Simulation summary

compound; space group; system; theory; remark; V/N [A^3/atom]; observed
fluorite-type PtGa₂; Fm3̄m; -; revPBE; -; 18; volume = 17.21 Å³/atom (diffraction)
L12 MnPt3; Pm-3m; -; r2SCAN meta-GGA; -; 15; volume = 14.80 Å³/atom (diffraction)
Laves phase CsBi2; Fd-3m; -; PET-OMat-S (machine-learned potential); -; 40; -
TaSi₃C₄; P3m1; -; SevenNet-0 (machine-learned potential); -; 11; -
NbVN₂; Pmma; biaxially strained by +0.5% in the (010) plane; MACE-MPA-0 (machine-learned potential); -; 10; -
ZnSiO3; Imm2; -2% uniaxial strain along [010]; DFT (PBE); -; 9; unstrained ZnSiO3 (C2/c): volume = 11.05 Å³/atom (diffraction)
Sr₂Bi; I4/mmm; -; CHGNet 0.3.0 (machine-learned potential); -; 41; volume = 36.98 Å³/atom (diffraction)
MoZr₂C₂N; P3m1; -; PET-OMAD-S (machine-learned potential); -; 12; -
PbGe₇; Pmm2; -; GFN1-xTB (tight binding); -; 26; -
Ti2CoSi; F-43m; -2% biaxial strain in the (001) plane; DFT-LDA; -; 13; -
WAg; Pm3̄m; at 8 gigapascals; EAM (force field); -; 16; -
Mg2CdZnO4; P3m1; +3.6% biaxial strain in the (11-20) plane; DFT-LDA; -; 13; -
TiO₂-II; Pbcn; -0.5% uniaxial deformation along [001]; GFN1-xTB (tight binding); -; 9; unstrained TiO2 (P42/mnm): volume = 10.39 Å³/atom (diffraction)
ordered Al₀.₂₅Ga₀.₇₅As₀.₅Sb₀.₅; P1; P1 atomic arrangement with 46% mixed pairs; DFT (PBE); -; 27; -
Na₂BiSbO₆; R3; biaxially strained by -1% in the (0001) plane; DFT (PBE); -; 14; -
KTlI₂; P3̄m1; -; DFT (PBE); -; 46; -
LiSbO₂; P4mm; -; DFT-LDA; -; 14; -
Mg2Zn3O5; Imm2; +3.6% biaxial strain in the (010) plane; rigid-ion Morse (force field); -; 12; -
rutile MgF2; P42/mnm; -; WC; -; 11; volume = 10.88 Å³/atom (diffraction)
NbP; P63/mmc; started as NiAs type; DFT (PBEsol); -; 16; -
Hf2CTa; Imm2; -; MACE-MPA-0 (machine-learned potential); -; 17; -
CoP; Pnma; -; MACE-MPA-0 (machine-learned potential); -; 11; volume = 11.66 Å³/atom (diffraction)
ordered W₀.₅Mo₀.₅S₂; P6̄m2; -1% uniaxial deformation along [112̄0]; GFN1-xTB (tight binding); doubtful: it relaxed to a cell whose proportions differ from the given one's by over 8%; 17; -
MnPtSn; P4₂/mmc; -; r2SCAN meta-GGA; -; 20; MnPtSn (F-43m): volume = 20.47 Å³/atom (diffraction)